CuPt-ordered InP0.5As0.5 | LDA | min. optical phonon freq. at Γ (imag. as negative): 46.72 cm⁻¹
Al1 Ga1 O3 (R3c), uniaxially strained by -1.5% along [0001] | PBEsol | effective mass of electrons: 0.33 m_e
Ca1 F2 I2 Mg1 (R-3m) | PET-MAD-S 1.6+D3(BJ) (machine-learned potential) (remark: without LO-TO splitting) | maximum zone-center phonon frequency (no LO-TO splitting): 431 cm⁻¹
cubic SrTiO3 (Pm-3m), +1% uniaxial strain along [001] | PET-OMAD-S (machine-learned potential) (remark: without LO-TO splitting) | maximum zone-center phonon frequency (no LO-TO splitting): 519 cm⁻¹ [experimental value: unstrained SrTiO3 (cubic perovskite, Pm-3m): highest zone-centre phonon = 546 cm⁻¹ (earlier experimental reports)]
Cd1 O2 Sn1 (P21/m) | HSE06@PBE | calculated band-gap energy: 1.11 eV
Bi1 Hf2 K1 O6 (Fm-3m) | r2SCAN | calculated band-gap energy: 1.17 eV
Ge1 Ti1 (F-43m) | PBEsol (remark: without LO-TO splitting) | maximum zone-center phonon frequency (no LO-TO splitting): 253 cm⁻¹
CdMn3Se4 (P3m1) | MACE-MPA-0 (machine-learned potential) | V/N: 27.5 Å3/atom
SnGa4Se7 (Pc), +0.5% uniaxial strain along [001] | vdW-DF-C09 | calculated band-gap energy: 1.71 eV [experimental value: unstrained SnGa4Se7 (Pc): band gap = 2.55 eV]
Ge3C (Cm) | PBEsol | D(E) averaged from about 0.4 eV below to about 0.4 eV above E_F: 0.162 states/eV per atom
Te1 Zn1 (F-43m) | PBEsol | a: 6.072 angstrom | calculated density: 5.726 g cm⁻³ | mean NN distance: 2.629 angstrom [experimental value: a = 6.104 Å (300 K), density = 5.7 g/cm³ (zincblende)]
Se4 Sn1 W1 (P-3m1) | rev-vdW-DF2 (remark: doubtful: the average over energy may be far from the value at the Fermi level itself, and can even change the other way) | D(E) averaged from about 0.2 eV below to about 0.2 eV above E_F: 0.286 states/eV per atom
Fe1 H6 Sr2 (Fm-3m) | HSE06 | calculated band-gap energy: 3.75 eV
InGaAl2P4 (Cm) | PBEsol | formation enthalpy: -0.43 eV atom⁻¹
Hf1 O6 Pb2 Ti1 (P4/mmm) | PBEsol | calculated minimum vertical band gap: 1.643 eV
LuAl3O6 (R3) | SevenNet-0 (machine-learned potential) | V/N: 9.7 Å3/atom
Cd2 Sc1 (Fd-3m), cell parameters taken from ScAl2 | r2SCAN | mean NN distance: 2.825 angstrom | mean distance between the cadmium site and the 6 closest atoms: 2.671 angstrom
Fe3Pt2Co3 (P-4m2), +0.5% biaxial strain in the (001) plane | PET-OMat-S (machine-learned potential) | V/N: 12.6 Å3/atom
Mo3 S2 Se6 W1 (Cm) | GLLB-SC | harmonic mean of the directional hole effective masses: 0.994 m_e
Ag2 Al4 Ir1 Ni1 (Pmm2) | PBEsol | V/N: 14.6 Å3/atom
Al1 In2 N5 Sc2 (I4mm) | PBE | V/N: 11.7 Å3/atom
ScAlO3 (R3m) | MACE-MPA-0 (machine-learned potential) | min. optical phonon freq. at Γ (imag. as negative): 192.1 cm⁻¹
HgZn3Te4 (Amm2), -3% uniaxial strain along [010], other dimensions held | LDA | calculated minimum vertical band gap: 0.822 eV
HfZrO4 (Pc) | PBE | minimum first-shell distance around Hf: 2.056 angstrom | maximum distance from Hf to its first-shell neighbors: 2.276 angstrom
BaAl2ZrO6 (Imm2) | PBEsol | effective mass of electrons: 1.50 m_e
TiSi (P63/mmc) | MACE-MPA-0 (machine-learned potential) | V/N: 20.7 Å3/atom
In1 Lu2 N3 (Immm) | SevenNet-0+D3(BJ) (machine-learned potential) | min. optical phonon freq. at Γ (imag. as negative): 103.0 cm⁻¹
Ru1 Si4 Ti1 (R-3m) | PET-OMat-S (machine-learned potential) | K_0: 131 GPa
O6 Pb1 Sn1 Sr2 (P4/mmm), at 5 GPa | PBEsol | V/N: 13.8 Å3/atom
S1 Se1 Sn1 (P3m1), P3m1-type order, 10% pairs of dissimilar atoms | r2SCAN (remark: doubtful: it includes the strain energy of another functional's geometry) | energy per atom referenced to the P3m1-ordered phase with 20% unlike pairs: 0.062 meV atom⁻¹
trigonal Se (P3221) | PET-OMat-S+D3(BJ) (machine-learned potential) | energy per atom referenced to the P21/c structure: -62.31 meV atom⁻¹
CoRh2O4 (Fd-3m), at 6 GPa | r2SCAN | magnetic moment per atom: 0.43 μB/atom